First-principles data

Formula; Space group; Case; Method; Remark; Atomic volume [Å³/atom]; experiment
ZrP2O6H2; #164; -1.6% biaxial strain in the (0001) plane; HSE06+D3; -; 12.8; unstrained ZrP2O6H2 (P-3m1): volume = 12.89 Å³/atom (diffraction)
manganese carbodiimide; #166; -; SevenNet-l3i5 (machine-learned potential); -; 11.8; -
Mn4Co3Ni; #139; -; rVV10; -; 12.0; -
CrCo3; #221; -; MACE-MPA-0 (machine-learned potential); -; 11.0; -
Ge4SSe3; #6; +2% uniaxial strain along [010]; r²SCAN+rVV10; -; 23.1; -
Sn4S4SeTe3; P3m1; +2% biaxial strain in the (0001) plane; rev-vdW-DF2; -; 27.2; -
PbIn2SnO6; #148; at 1.5 GPa; DFT-r2SCAN; -; 15.6; -
Cd2InSn; #11; -; DFT-PBEsol; -; 24.0; -
Pu2InSi; P4/mmm; -; BEEF-vdW; not the ground state; 24.1; -
β-magnesium molybdate; -; -1.5% biaxial strain in the (001) plane; PET-OMAD-S (machine-learned potential); -; 13.2; unstrained MgMoO4 (C2/m): volume = 13.23 Å³/atom (293 K, diffraction)
RuSn4; #152; -; PET-OMat-S (machine-learned potential); -; 23.8; -
Nb5Ni2; #139; at 16 GPa; DFT-PBEsol; -; 14.5; -